Simulation summary

* RhIr (I4_1/amd): PBEsol volume 13.7 Å³/atom
* AsOF (P2_1): rVV10 volume 16.6 Å³/atom
* ordered Ga0.5Al0.5P (P-4m2), -2.4% biaxial strain parallel to (110): r2SCAN volume 19.8 Å³/atom
* low cristobalite (silica), -1% biaxial strain parallel to (110): PBEsol volume 14.5 Å³/atom; vs experiment: unstrained SiO2 (P41212): volume 14.35 Å³/atom (diffraction)
* Al3Cu3Ir2 (P-62m): revTPSS volume 13.7 Å³/atom
* CaSb2SnO6 (R3): MACE-MPA-0 (machine-learned potential) volume 16.9 Å³/atom
* Lu3C2 (P-3m1): r2SCAN+SOC volume 18.9 Å³/atom
* ordered Mg0.75Zn0.25S (R-3m): WC volume 17.4 Å³/atom
* ZnTaGe2 (P4/mmm): PBEsol volume 16.1 Å³/atom
* ZrSSe (P3m1): r2SCAN+D3(BJ) volume 24.1 Å³/atom
* PdNa2C2 (P-3m1), -3.6% uniaxial strain parallel to [0001]: PET-MAD-S 1.6+D3(BJ) (machine-learned potential) volume 17.0 Å³/atom
* RuNbSi (P-6m2), +1% biaxial strain parallel to (10-10): r2SCAN+rVV10 volume 14.9 Å³/atom
* cadmium dolomite (MgCdC2O6): MACE-MPA-0+D3(BJ) (machine-learned potential) volume 10.5 Å³/atom; vs experiment: volume 10.30 Å³/atom (diffraction)
* PbSi3CGe3 (Amm2), +0.75% biaxial strain parallel to (010): LDA volume 18.7 Å³/atom
* MnTiF6 (R-3): PET-OMat-S (machine-learned potential) volume 15.7 Å³/atom
* W2VTa3C3 (P3m1): HSE06 volume 12.7 Å³/atom
* CoZrMg (Cmcm), at 3 GPa: HSE06 volume 17.6 Å³/atom
* CsSrInI6 (P312): vdW-DF3-opt2 (remark: doubtful: it relaxed to a cell whose proportions differ from the given one's by over 8%) volume 49.6 Å³/atom
* Zr2Hg3Cs2S8 (P-1): PBEsol volume 28.5 Å³/atom
* cesium lead bromide (I4/mcm), -0.8% biaxial strain parallel to (110): r2SCAN volume 40.3 Å³/atom; vs experiment: unstrained CsPbBr3 (Pnma): volume 39.66 Å³/atom (293 K, diffraction)
* GaInAl2N4 (Amm2): HSE12s+SOC volume 11.7 Å³/atom
* BaSr2Al3Sn3H3 (R3): PBEsol volume 22.1 Å³/atom
* CoNi2Cu (P4/mmm): PBEsol volume 10.6 Å³/atom
* PbLu2I2 (R-3m), -0.75% biaxial strain parallel to (0001): HSE06+D3(BJ) volume 32.0 Å³/atom
* Lu2Mn3NiGa4 (C222): r2SCAN (remark: not the ground state; doubtful) volume 17.3 Å³/atom
* WNi6Sn (P4/mmm): HSE06 volume 12.1 Å³/atom
* Rh6WV (P4/mmm): HSE06 volume 13.5 Å³/atom
* InTaS2 (P-6m2), -1.2% uniaxial strain parallel to [0001]: HSE06 volume 20.6 Å³/atom
* Ba3LaO4 (C2/m), -4.5% biaxial strain in the (001) plane: HSE06 volume 18.7 Å³/atom
* ordered Sn0.25Si0.25Ge0.5 (Pmm2), at 1.5 GPa: LDA volume 23.7 Å³/atom
* PbSi7 (R3): PET-OMAD-S (machine-learned potential) volume 19.6 Å³/atom
* CuIrHf (Cmcm): HSE06 volume 16.2 Å³/atom